Computed values

- CrRh (space group No. 123), (110)-oriented surface, 11.1 Å thick: PBEsol+DMFT (remark: doubtful: the result may owe much to the strain of another method's geometry) maximum dynamically screened moment of a d shell in the paramagnetic state 4.181 μ_B, highest instantaneous on-site magnetic moment of the d electrons 4.299 μ_B
- Ti3HfCN3 (space group No. 38), neutral C vacancy (V_{C}), 32-atom supercell: DFT (PBEsol) DOS near E_F (about ±0.4 eV) 0.376 states/eV per atom
- NbWAl6 (space group No. 12), (010)-oriented surface, 9.7 Å thick: AM05 work function Φ 4.12 eV
- Ac2SiBr2 (space group No. 164): r²SCAN+D3(BJ) (remark: doubtful) orientationally averaged effective hole mass (harmonic average) 0.675 m₀
- Ta3W2Mo2 (space group No. 2), (100)-oriented surface, 8.1 Å thick: DFT (PBEsol) theoretical band gap 0.00 eV
- BaAu2Ga2 (space group No. 129): r²SCAN+SOC DOS near E_F (about ±0.4 eV) 0.511 states/eV per atom
- NbPd14Zn (space group No. 123), neutral Pd vacancy (V_{Pd}) (site 4 of 5), 32-atom supercell, referenced to the pure elements: optB88-vdW (remark: doubtful: it includes the strain energy of another functional's geometry) E_form 1.03 eV
- Mg2NiSi (space group P63/mmc), (10-10) surface, 10.6 Å film: DFT (PBEsol) DOS near E_F (about ±0.4 eV) 0.372 states/eV per atom
- CaYPS (space group R3m): HISS orientationally averaged effective hole mass (harmonic average) 0.468 m₀, modulus of rigidity (Hill average) 51.44 GPa, Young's modulus (Voigt–Reuss–Hill average) 124.6 GPa, stiffness matrix element C11 142.9 GPa, stiffness matrix element C12 36.75 GPa, stiffness matrix element C13 40.34 GPa
- Mg3In2SnO8 (space group No. 8), neutral Mg on the In site (Mg_{In}) (site 1 of 2), 28-atom supercell, referenced to the pure elements: TM (remark: doubtful: it includes the strain energy of another functional's geometry) E_form 0.05 eV
- Ti6CuGa2 (space group No. 189), (10-10)-oriented surface, 6.3 Å thick: DFT (PBEsol) work function Φ 4.21 eV
- CdSnSiO5 (space group C2/c), Ga substituting for Si, 1 in 4: DFT (PBEsol) total spin magnetic moment of the cell 1 μ_B, maximum spin magnetic moment on a single atom 0.162 μ_B
- FrAsH (space group No. 12), (010)-oriented surface, 8.6 Å thick: r²SCAN+SOC (remark: doubtful: it includes the strain energy of another functional's geometry) γ_surf 0.38 J/m^2
- Ca3FeN3 (space group Cmcm), (001) surface, 9.9 Å film: MS1 (remark: doubtful: it includes the strain energy of another functional's geometry) γ_surf 0.81 J/m^2
- Hf3Zn3N (space group No. 227), Se substitutional on N (Se_{N}), substituted fraction x = 1/4: DFT (PBEsol) substitution energy 3.50 eV
- TaNbIn (space group No. 107): r²SCAN+rVV10+SOC DOS near E_F (about ±0.2 eV) 0.699 states/eV per atom, average Fermi velocity 3.865 10⁵ m/s
- Cu2ZnGeSe4 (space group No. 5): MACE-MPA-0 (machine-learned potential) mean atomic volume 22.6 Å^3/atom; vs expt.: Cu2ZnGeSe4 (I-42m): volume 21.73 Å³/atom (diffraction)
- Fe2Ga2S5 (space group No. 194): HLE17 (remark: not the ground state) magnetization M 0.89 μ_B/atom
- Mg2Co2Si (space group No. 127): HSE06 hybrid DFT theoretical band gap 0.00 eV
- YNi5B2 (space group No. 71), neutral B vacancy (V_{B}), 32-atom supercell, referenced to the pure elements: r²SCAN+SOC E_form 1.93 eV
- Pd2B (space group Pnnm), W substituting for Pd, 1 in 16: r2SCAN meta-GGA cell length a 4.752 Å, length of lattice vector b 5.097 Å, lattice constant c 3.160 Å, mean distance between the dopant and its 3 nearest neighbours 2.146 Å, volume change per atom 0.515 %
- Ta2PdAl3 (space group No. 194), (10-10)-oriented surface, 8.9 Å thick: HSE06 hybrid DFT work function Φ 4.21 eV
- ZrMo3S6Te2 (space group No. 156): r²SCAN+rVV10 DOS near E_F (about ±0.4 eV) 0.203 states/eV per atom
- Y2PtSi3 (space group No. 191), Ge substitutional on Si (Ge_{Si}), substituted fraction x = 1/12: optB88-vdW (remark: doubtful: it includes the strain energy of another functional's geometry) substitution energy 0.35 eV
- HgZn4STe4 (space group R3m), (11-20) surface, 4.3 Å film: HISS+SOC theoretical band gap 3.14 eV
- LiVSe2 (space group R3m), (11-20) surface, 6.7 Å film: SCAN+rVV10 (remark: doubtful: it includes the strain energy of another functional's geometry) γ_surf 0.94 J/m^2
- CaPdNi3B (space group No. 191), neutral Ca on the Ni site (Ca_{Ni}), 36-atom supercell: r2SCAN meta-GGA DOS near E_F (about ±0.4 eV) 0.426 states/eV per atom
- CaRh2Si2 (space group No. 139): rVV10 formation enthalpy -0.91 eV/atom
- TiTaSb (space group No. 139), (001)-oriented surface, 7.1 Å thick: PBEsol+DMFT maximum dynamically screened moment of a d shell in the paramagnetic state 0.286 μ_B, highest instantaneous on-site magnetic moment of the d electrons 1.675 μ_B, quasiparticle mass enhancement factor m*/m_b 1.252
- V2AlN (space group No. 166): HSE06 hybrid DFT (remark: doubtful: it includes the strain energy of another functional's geometry) formation enthalpy -0.78 eV/atom
- IrP2 (space group No. 14), (010)-oriented surface, 8.7 Å thick: PET-OMAD-S (machine-learned potential) γ_surf 1.90 J/m^2
- BaLaAu4, (11-20) surface slab, around 7 Å in thickness, indices relative to the ordered structure's axes: mTASK work function Φ 2.47 eV